According to r2SCAN, YAlSi (space group Cmcm) has a calculated band-gap energy of 0.00 eV.

At the DD-r²SCANH with spin-orbit coupling level, anti-Ruddlesden-Popper Sr$_{4}$P$_{2}$O (space group I4/mmm, #139) shows a calculated band-gap energy of 2.31 eV.

According to r2SCAN, LuNiO$_{3}$ (space group Pnma, #62) has a calculated band-gap energy of 0.28 eV.

At the G0W0 with spin-orbit coupling level, Hg$_{3}$BeTe$_{4}$ (space group I-42m, #121) shows a calculated band-gap energy of 0.65 eV.

According to HSE06, Cs24Cr7MoO28 (space group P1) has a calculated band-gap energy of 1.86 eV.

According to HSE06, TiZn (space group Fd-3m, #227) has a calculated band-gap energy of 0.00 eV.

According to G0W0 with spin-orbit coupling, Ba2GeSb2 (space group P21/c) has a calculated band-gap energy of 0.78 eV.

At the G0W0 with spin-orbit coupling level, Mg2Sn3O8 (space group P63mc) shows a calculated band-gap energy of 4.70 eV.

At the r2SCAN level, AuO (space group C2/m, #12) shows a calculated band-gap energy of 0.20 eV.

At the r2SCAN level, NaTa$_{4}$O$_{8}$ (space group Cm, #8) shows a calculated band-gap energy of 0.00 eV.

At the HSE06 level, HgCd$_{4}$Te$_{5}$ (space group I-4, #82) shows a calculated band-gap energy of 1.18 eV. As measured, HgCd4Te5 (alloy, F-43m) has a band gap of 1.05 eV (300 K, optical transmission).

At the HSE06 level, K$_{2}$Pb$_{3}$(CO$_{3}$)$_{3}$F$_{2}$ (space group P6$_{3}$/mmc, #194) shows a calculated band-gap energy of 4.64 eV. When K2Pb3(CO3)3F2 (P63/mmc) is measured, the optical gap is 4.32 eV (powder, UV-vis diffuse reflectance).

According to PBEsol, LiPdSb (space group P6$_{3}$/mmc, #194) has a calculated band-gap energy of 0.00 eV.

At the HSEsol level, zinc-blende HgSe shows a calculated band-gap energy of 0.00 eV. As measured, HgSe (F-43m) has a band gap of 0.0 eV (zero-gap material).

At the r2SCAN level, CaPt$_{5}$As (space group P4/mmm, #123) shows a calculated band-gap energy of 0.00 eV.

At the r2SCAN level, LaPd$_{12}$B$_{6}$ (space group Cmc2$_{1}$, #36) shows a calculated band-gap energy of 0.00 eV.

At the r²SCAN+rVV10 level, NiB$_{12}$S$_{11}$O$_{54}$ (space group P1, #1) shows a calculated band-gap energy of 1.01 eV.

At the r²SCAN+rVV10 level, SiTe$_{3}$ (space group Pnma, #62) shows a calculated band-gap energy of 0.00 eV.

According to HSE06, gamma-Sr$_{3}$WO$_{6}$ has a calculated band-gap energy of 4.64 eV.

According to HSE06, CaHfN$_{2}$ (space group R-3m, #166) has a calculated band-gap energy of 1.44 eV.

According to HSE06, Hf$_{2}$TiO$_{6}$ (space group P4$_{2}$/mnm, #136) has a calculated band-gap energy of 4.35 eV.

At the HSE06 level, Cs$_{2}$SiP$_{2}$ (space group Ibam, #72) shows a calculated band-gap energy of 2.03 eV.

According to DD-RSH-CAM with spin-orbit coupling, Mg$_{2}$CdTeSe$_{2}$ (space group Cmc2$_{1}$, #36) has a calculated band-gap energy of 3.32 eV.

At the HSE06 level, LaZnSbO (space group P4/nmm, #129) shows a calculated band-gap energy of 0.61 eV.